Within GGA-PBE, HfMo₂N₃ (C2/m) (C2/m ordering, 50% unlike pairs) is found to have a DOS within ~0.4 eV of EF of 0.294 states/eV per atom.
Within GGA-PBEsol, Ir₂NiRuAl₄ (Cmmm) is found to have a density of 10.47 g cm⁻³, an average nearest-neighbor distance of 2.541 Å, an a of 5.890 Å, a lattice constant b of 11.80 Å, a lattice constant c of 2.977 Å and an average of the 8 shortest interatomic distances from the Ru site of 2.534 Å.
Within PET-OMat-S+D3(BJ) (machine-learned potential), tungsten trisulphide (P4/nmm) (at 6 GPa) is found to have an atomic volume of 23.8 Å3/atom.
iridium was studied in GGA-PBEsol, where its elastic stiffness c44 equals 279.2 GPa. In experiments on it, the C44 is 256 GPa (single crystal, 300 K).
TiCrC (R3m) was studied in GGA-PBE, where its E_f equals -0.38 eV per atom.
Within GW (G0W0@PBE), SnSiO₄ (Cmmm) (+1% (001) biaxial strain, out-of-plane dimension fixed) is found to have a theoretical band gap of 3.83 eV.
Within r²SCAN, HfZrGe₂O₈ (C222) is found to have a conduction-band effective mass of 0.55 m_0.
GeZnO2 (Cmmm) was studied in r²SCAN, where its conduction-band effective mass equals 0.33 m_0.
YScGaN₃ (P3m1) was studied in HSE, where its theoretical band gap equals 1.90 eV.
YSc₂GaN₄ (I4/mmm) (-3% isotropic strain within the (100) plane) was studied in GGA-PBEsol, where its atomic volume equals 11.2 Å3/atom.
TaWCo₆ (P4/mmm) was studied in GGA-PBE, where its DOS within ~0.2 eV of EF equals 0.922 states/eV per atom.
Within PET-OMat-S (machine-learned potential), Sr₂InSbS₆ (Pmm2) is found to have an E_f of -0.90 eV per atom.